Calculated properties

| crystal | theory | density of states within about 0.2 eV of the Fermi level [states/eV per atom] | spin polarisation near the Fermi level [%] | largest spin moment on one atom [μB] | measured |
|---|---|---|---|---|---|
| ThCr2Si2-type Co₂RbSe₂ | DFT-HSE06 | 0.135 | -100 | 2.333 | ordered moment = 0.59 μB (single crystal, for Co, SQUID-VSM magnetisation) |